{"formula": "CaTi2O5", "sg": "#63", "xc": "G₀W₀@r²SCAN", "calculated excess of the least direct gap over the band gap by G0W0, before the exciton [eV]": 0.07}
{"formula": "Mg6GeSb", "sg": "P4/nmm", "xc": "r2SCAN meta-GGA", "density [g/cm³]": 2.99, "energy above competing phases [meV/atom]": 50, "cohesive energy [eV/atom]": 2.33, "states at Fermi level [per eV per atom]": 0.18}
{"formula": "LiCaPdAgSb2", "sg": "#160", "xc": "DFT (PBEsol)", "formation energy [eV per atom]": -0.54}
{"formula": "wurtzite-derived Zn3WN4", "xc": "r2SCAN meta-GGA", "calculated band gap [eV]": 2.99, "lab value": "band gap = 4.0 eV (powder, diffuse reflectance)"}
{"formula": "Zn3TiGe2N6", "sg": "#33", "xc": "HSE06 hybrid DFT", "net magnetic moment [μB per atom]": 0.00}
{"formula": "Mo3C2", "sg": "#12", "case": "(131) slab", "xc": "r2SCAN meta-GGA", "work function [eV]": 4.24}
{"formula": "HfSeS", "sg": "#11", "case": "carriers: electrons", "xc": "HSE06 hybrid DFT", "least vertical distance from the electrons' band to the next, near its edge, in HSE06, up to 5 eV [eV]": 0.00, "limited density-of-states mass of the electrons in HSE06 [mₑ]": 1.14}
{"formula": "Co3Be3SiB2", "sg": "P-62m", "case": "(10-10) surface, no spin", "xc": "DFT (PBEsol)", "work function [eV]": 4.66}
{"formula": "RbBiO2", "sg": "#15", "xc": "r2SCAN meta-GGA", "electronic permittivity by r2SCAN": 3.85}
{"formula": "PdGe2O6", "sg": "#162", "case": "temperature: 300", "xc": "Boltzmann equation in r²SCAN", "mean lattice thermal conductivity in r2SCAN at 300 K [W/(m K)]": 37.7, "lattice thermal conductivity in its worst direction at 300 K by the Boltzmann equation in r2SCAN [W/(m K)]": 36.82, "ratio of the best direction's lattice thermal conductivity to the worst's at 300 K by the Boltzmann equation in r2SCAN": 1.07, "mean width of the phonons, as a share of their frequency, at 300 K by the Boltzmann equation in r2SCAN [%]": 0.72, "share of the lattice thermal conductivity that is tunnelling between modes at 300 K by the Boltzmann equation in r2SCAN [%]": 1.01}
{"formula": "wurtzite zinc(II) oxide", "xc": "strained cells' levels (r²SCAN, without spin-orbit coupling)", "electrons' deformation potential [eV]": 3.9}
{"formula": "KZn2Bi2", "sg": "#139", "xc": "r²SCAN+rVV10", "bulk modulus [GPa]": 28}
{"formula": "Mg2GaTi9N12", "sg": "P-3m1", "xc": "r²SCAN, for the best-conducting or the mean polarisation", "energy of the lowest plasmon for the best-conducting or the mean polarisation [eV]": 2.00}
{"formula": "PbP", "sg": "#51", "xc": "r2SCAN meta-GGA", "density [g/cm³]": 6.93, "energy above competing phases [meV/atom]": 23, "states at Fermi level [per eV per atom]": 0.25}
{"formula": "LiIn2Al3S8", "sg": "#44", "xc": "G0W0 with spin-orbit coupling", "calculated band gap [eV]": 2.77}
{"formula": "Ga4Se3S", "sg": "P2/m", "xc": "HSE06+D3", "volume [Å³ per atom]": 23.3}